Computed values

Compound  Symmetry  System  Theory  Remark  Result  experiment
4H-germanium (0001) surface  -  19.7 Å thick hydrogen-passivated film  PBEsol  -  film thickness t between the outermost non-hydrogen atom centers 17.15 Å; closest contact distance among atoms other than hydrogen 2.447 Å  -
Al4B4N7As  Pm  -  optB88-vdW  -  density of states within about 0.4 eV of the Fermi energy 0.056 states/eV per atom  -
Pb1 Se3 Sn2 (11$\bar{2}$0) surface  P$\bar{3}$m1  thickness t = 4.2 Å  PBEsol  -  electron affinity (EA) 3.53 eV  -
cubic gallium arsenide (110) surface  -  thickness t = 16.1 Å  PET-OMat-S (machine-learned potential)  -  surface formation energy 0.55 J/m^2  surface energy 0.76 J/m² (single crystal, (110) face, double cantilever beam)
Ge7 Si1  Amm2  neutral hydrogen interstitial (H$_{\mathrm{i}}$), 32-atom host supercell  PBEsol  -  maximum host-atom displacement 0.450 Å  -
Hg2 S2 Se1 Zn1 (11$\bar{2}$0) surface  P3m1  thickness t = 8.3 Å  PBE  -  mean nearest-neighbour distance 2.449 Å; z$_{max}$ − z$_{min}$ of the slab's atomic positions 7.201 Å; shortest interatomic distance 2.291 Å  -
Mo1 Nb1 S4  P$\bar{6}$m2  neutral niobium on the molybdenum site (Nb$_{\mathrm{Mo}}$), 24-atom cell, μ$_{i}$ = μ$_{i}$(pure element)  PBE  doubtful: it includes the strain energy of another functional's geometry  energy of formation -0.49 eV  -
molybdenum  -  (111)-oriented film, roughly 13 Å in thickness, outermost Mo sites occupied by Au  PW91  -  work function Φ 4.78 eV  -
Ca1 Cu1 P1 (11$\bar{2}$0) surface  P6$_{3}$/mmc  thickness t = 8.0 Å  PBE  -  electron affinity (EA) 2.89 eV  -
rock-salt ScN  Fm-3m  (001) surface, 11.2 Å film  PBEsol  -  work function Φ 3.58 eV  -
C1 Ge1 Si1 Sn1  R3m  neutral tin on the silicon site (Sn$_{\mathrm{Si}}$), 28-atom cell, μ$_{i}$ = μ$_{i}$(pure element)  PET-OMat-S (machine-learned potential)  -  energy of formation 1.25 eV  -
Na2CoRuO4  C2/m  (010) surface, 7.6 Å film  r2SCAN  -  total magnetic moment per atom 0.61 μ_B/atom  -
TiNbRu4Al2  R-3m  -  WC  -  density of states within about 0.2 eV of the Fermi energy 0.543 states/eV per atom  -
C3 Nb1 Ta1 Ti1  P3m1  -  r2SCAN  -  density of states within about 0.2 eV of the Fermi energy 0.310 states/eV per atom  -
C1 Hf1 N2 Ti2  Imm2  neutral hafnium-site vacancy (V$_{\mathrm{Hf}}$), 30-atom cell, μ$_{i}$ = μ$_{i}$(pure element)  LAK  doubtful: it includes the strain energy of another functional's geometry  energy of formation 3.97 eV  -
L21 TiCo$_{2}$Sn  -  -  PBE  doubtful  density of states within about 0.2 eV of the Fermi energy 0.299 states/eV per atom  -
MgZnTe2  Pmn21  neutral Zn-on-Te antisite (next to 3 Mg and 1 Zn), 32-atom cell, from the pure elements  PBE+D3  doubtful: it includes the strain energy of another functional's geometry  energy of formation 3.85 eV  -
In2SeS  Pm  sheet, 1 layer  PBE+D3  doubtful  m$_{h}$* (harmonic average over directions) 4.159 mₑ  -
Co1 Ni1 Ru2 (110) surface  Pmmm  thickness t = 4.2 Å  r2SCAN  doubtful  work function Φ 5.08 eV  -
Al1 Pb11 S4 Se4 Te4  P3m1  -  r2SCAN  doubtful: the moment doesn't fit the electron count, so bands are partly filled on this k-mesh  maximum site-projected spin moment 0.085 μB  -
Ag2 Ba1 Se4 Sn1 (001) surface  I222  thickness t = 8.6 Å  HSE06@PBE  -  calculated minimum direct band gap 1.834 eV  -
digallium pentatelluride  I4/m  -  PBEsol  -  cell length a 7.870 Å; lattice constant c 6.811 Å; D$_{calc}$ 6.120 g cm⁻³; mean nearest-neighbour distance 2.703 Å; mean bond length at the Ga site for 4-fold coordination 2.652 Å  a = 7.913, c = 6.848 Å (X-ray diffraction), density 5.85 g/cm³ (tetragonal)
manganese thiochromite  Fd$\bar{3}$m  -  PBEsol  -  maximum site-projected spin moment 3.881 μB  ordered moment 4.7 μB (powder, for Mn, 4.2 K, neutron diffraction)
Sb4Se3Te3  C2/m  (010) surface, 8.3 Å film  PBE  -  surface formation energy 0.19 J/m^2  -
O4 Ta1 W1 (110) surface  I4$_{1}$md  thickness t = 4.9 Å  PBEsol  -  work function Φ 4.65 eV  -
Al2 Ga2 In1 Sb5  C2  -  PBE+D3(BJ)  -  m$_{h}$* (harmonic average over directions) 0.090 mₑ  -
Cd1 In2 S1 Se3  P1  -  r2SCAN  -  mean bond length at the S site for 3-fold coordination 2.515 Å  -
C1 O8 Si3  C2  silicon-site indium (In$_{\mathrm{Si}}$) (site 2 of 2), 1 in every 12 substituted  PBEsol  -  avg. dopant–NN distance (4 neighbors) 2.049 Å; atomic volume change ΔΩ/Ω$_{0}$ 3.739 %  -
cubic gallium phosphide  -  -  r2SCAN  -  calculated bandgap 1.85 eV  band gap 2.3 eV (zincblende, 300 K)
GaAlPSb  P3m1  (11-20) surface, 16.4 Å film  HSE06  -  electron affinity (EA) 3.84 eV  -
PdCuSn2  R3  -  TPSS  doubtful: it includes the strain energy of another functional's geometry  formation enthalpy -0.28 eV atom⁻¹  -
Al1 Bi1 Ga1 In1 Sb4  I$\bar{4}$  -  PBEsol  -  V/N 33.6 Å³ per atom  -